strontium lanthanum copper telluride (SrLaCuTe<sub>3</sub>) (#62) by HSE06 → calculated direct band gap 1.43 eV, calculated E<sub>gap</sub> with SO coupling 1.20 eV
NiTi2O6 (P42/mnm) by HSE06 → calculated direct band gap 1.03 eV
gadolinium oxide (GdO<sub>2</sub>) (#12) by HSE06 → calculated direct band gap 5.78 eV
sodium protactinium oxide (NaPaO<sub>3</sub>) (#148) by HSE06 → calculated direct band gap 5.42 eV
ScNbO4 (P2/c) by HSE06 → calculated direct band gap 4.90 eV; vs lab value: optical gap = 4.8 eV (from a fit with excitons, not a Tauc plot, at room temperature, by diffuse reflectance, on a powder)
As<sub>3</sub>OSr<sub>3</sub>Ta (#62) by HSE06 → calculated direct band gap 1.89 eV, calculated E<sub>gap</sub> with SO coupling 1.83 eV
Be<sub>4</sub>SSe<sub>4</sub>Zn (#4) by r2SCAN+rVV10 → calculated direct band gap 3.89 eV
NdAl3C3 (R3m) by HSE06 (remark: 4f levels left out) → calculated direct band gap 1.51 eV, calculated E<sub>gap</sub> with SO coupling 1.00 eV